Simulation summary

- LiGe₂SbO₆ (C2/c): hybrid DFT (HSE06) calculated energy gap 4.06 eV
- W₃O₆(BO₃)₂ (P1): hybrid DFT (HSE06) calculated energy gap 3.88 eV
- MgPdAl₂ (Cmcm), spin polarisation off: DFT (r2SCAN) calculated energy gap 0.00 eV
- Na₂PbSCl₂ (I4/mmm): hybrid DFT (HSE06) calculated energy gap 1.70 eV
- Ca₂SnS₃ (P2₁/c): hybrid DFT (HSE06) calculated energy gap 1.78 eV
- Sr₂LuNbO₆ (P2₁/c): DFT (r2SCAN) calculated energy gap 3.63 eV
- La₄Rh₃ (I-43d): DFT (r2SCAN) calculated energy gap 0.00 eV
- Ag₂BaSiTe₄ (I-42m): hybrid DFT (HSE06) calculated energy gap 0.62 eV
- CuGaSnSe₄ (I-4): DD-r2SCANH with spin-orbit coupling calculated energy gap 1.35 eV; vs experimental value: CuGaSnSe4 (tetragonal): band gap 1.42 eV
- LiNpO4 (R-3m): hybrid DFT (HSE06) calculated energy gap 2.64 eV
- PdTeS (Pca2₁): hybrid DFT (HSE06) calculated energy gap 1.22 eV
- 3R-zirconium dichloride (R3m): HSE06+D3 calculated energy gap 1.38 eV
- Hg6TaTe4F9 (P3m1): hybrid DFT (HSE06) calculated energy gap 2.82 eV
- Cs₂BiF₅ (P4/mmm): r2SCAN+rVV10 calculated energy gap 3.64 eV
- CsTaWO6 (R3m): DFT (r2SCAN) calculated energy gap 2.92 eV; vs experimental value: CsTaWO6 (alloy, Fd-3m): band gap 3.5 eV (diffuse reflectance)
- CuH (Fm-3m): DFT (r2SCAN) calculated energy gap 0.00 eV